DFT results

crystal & space group & experimental value & functional & result \\
\hline
cobalt tin oxide (Co$_{3}$SnO$_{6}$) & #146 & - & r2SCAN+U & magnetic moment per atom 0.00 μ_B/atom \\
potassium beryllium iron oxide (K$_{2}$BeFeO$_{4}$) & #82 & - & DFT-r2SCAN & magnetic moment per atom 0.00 μ_B/atom \\
LiBO2 & I-42d & LiBO2 (P21/c): optical gap = 7.56 eV (vacuum-UV transmission cutoff) & DFT-HSE06 & calculated direct band gap 9.29 eV \\
enargite-type Cu$_{3}$PS$_{4}$ & - & - & DFT-r2SCAN & magnetic moment per atom 0.00 μ_B/atom \\